[PBE] uranium diboride (UB2) (P6/mmm): enthalpy of formation = -0.59 eV/atom; vs lab value: formation enthalpy -164.4 kJ/mol, or -0.5681 eV/atom (298.15 K, fluorine combustion calorimetry)